Calculated properties

Compound; Symmetry; System; Method; Atomic volume [A^3/atom]; experiment
WVO4; Cmmm; -2.4% uniaxial strain along [100]; WC; 10.4; -
Hg₄S₂SeTe; P3m1; -; PET-OMat-S (machine-learned potential); 30.3; -
KTaO3; Pm-3m; -; PBE; 13.0; volume 12.69 Å³/atom (298 K, diffraction)
B1 lithium chloride; -; -; PBEsol; 16.2; volume 17.00 Å³/atom (diffraction)